GGA-PBE run on Co4Ni4Si3Ge [Pm], +2% uniaxial strain along [010] finished: lattice constant a = 4.982 Å, lattice constant b = 3.806 Å, lattice constant c = 7.047 Å, density = 7.798 g/cm³, mean distance to the nearest neighbour = 2.326 Å, shortest distance from Si to its first shell of neighbours = 2.255 Å
DFT-LDA run on BiSbIBr5, sheet, +1.5% biaxial strain in its plane (remark: doubtful) finished: electron affinity = 4.8 eV
r²SCAN run on SnZnCu2S4 [I-4, no. 82] finished: volume = 20 Å³ per atom [experimental value: volume = 20.02 Å³/atom (293 K, diffraction)]
B3LYP run on AlIn2Sb3 [P3m1, no. 156] finished: calculated band gap = 1.3 eV
GGA-PBE run on Co2AgCu [P-6m2], on the lattice of Co2AgAl (remark: doubtful) finished: density of states within about 0.2 eV of the Fermi level = 1.081 states/eV per atom
SCAN run on CdO, sheet finished: electron affinity = 4.2 eV
PET-OMat-S (machine-learned potential) run on WVGe4 [Pmc21, no. 26] finished: shear modulus (Hill average) = 95.48 GPa, Young's modulus (Hill average) = 234.6 GPa, Poisson's ratio (Hill average) = 0.228, longitudinal speed of sound in a polycrystal = 5.434 km/s, transverse speed of sound in a polycrystal = 3.224 km/s, elastic Debye temperature = 423.4 K
SevenNet-l3i5 (machine-learned potential) run on Sr2HfMnO6 [P4/mmm] (remark: not the ground state) finished: volume = 13 Å³ per atom
GGA-PBEsol run on Ni2CoFe [Pmmm, no. 47] finished: density = 9.104 g/cm³, mean distance to the nearest neighbour = 2.422 Å, lattice constant a = 2.439 Å, lattice constant b = 3.551 Å, lattice constant c = 4.890 Å, mean distance from the Ni site to its 12 nearest neighbours = 2.465 Å
MACE-MPA-0 (machine-learned potential) run on ZrGeSi2O8 [P3m1] finished: energy of formation = -2.6 eV per atom
GGA-PBE run on NbZrHf2N4 [P2/m, no. 10], -2.4% biaxial strain in the (001) plane finished: density of states within about 0.2 eV of the Fermi level = 0.349 states/eV per atom, energy relative to the unstrained cell = 20.23 meV/atom, mean in-plane stress, positive in tension = -12.01 GPa
GGA-PBE run on GaScN2 [P3m1] finished: calculated smallest direct gap = 2.131 eV
CHGNet 0.3.0 (machine-learned potential) run on BiTl2SbSe4 [C2/m, no. 12], +2% biaxial strain in the (010) plane finished: volume = 31 Å³ per atom
SevenNet-0+D3(BJ) (machine-learned potential) run on Ga5In2N7 [I-4m2, no. 119], +0.8% biaxial strain in the (001) plane finished: volume = 13 Å³ per atom
GGA-PBEsol run on Ge2Sb2SeTe4 [Cm, no. 8], -4.5% biaxial strain in the (010) plane, other dimensions held finished: mean in-plane stress, positive in tension = -5.614 GPa
HSE run on AlGaScN3 [Imm2, no. 44] finished: calculated smallest direct gap = 3.334 eV
r²SCAN run on ordered CdS0.5Se0.5 [P3m1, no. 156] finished: shear modulus (Hill average) = 15.69 GPa, Young's modulus (Hill average) = 43.04 GPa, elastic constant C11 = 78.00 GPa, elastic constant C12 = 47.52 GPa, elastic constant C13 = 41.00 GPa
GGA-PBEsol run on Hf2CN [R-3m, no. 166] finished: density of states within about 0.2 eV of the Fermi level = 0.223 states/eV per atom, mean Fermi velocity = 9.220 10⁵ m/s
rev-vdW-DF2 run on InBAl2As4 [Pm, no. 6], -2.4% uniaxial strain along [100] (remark: doubtful) finished: mean electron mass = 0.25 electron masses
r²SCAN run on TaPb2ScO6 [Amm2, no. 38] (remark: doubtful) finished: mean electron mass = 0.84 electron masses
SevenNet-0 (machine-learned potential) run on ordered Hf0.5Zr0.5N [P-6m2, no. 187] finished: shear modulus (Hill average) = 105.4 GPa, Young's modulus (Hill average) = 278.1 GPa, elastic constant C11 = 382.1 GPa, elastic constant C12 = 189.8 GPa, elastic constant C13 = 174.6 GPa, elastic constant C33 = 481.9 GPa
SevenNet-0+D3(BJ) (machine-learned potential) run on SrLi4S2Br2 [P4/mmm, no. 123] (remark: without LO-TO splitting) finished: top optical phonon = 454 cm⁻¹
GGA-PBEsol run on Sb2SeTe2, sheet, +2% uniaxial strain along a shortest lattice vector finished: mean electron mass = 0.10 electron masses
GFN1-xTB (tight binding) run on NiCoSi4 [P4/nmm, no. 129], +5.4% shear strain between [001] and [100] finished: energy relative to the unstrained cell = 4.055 meV/atom, shear stress = 1.726 GPa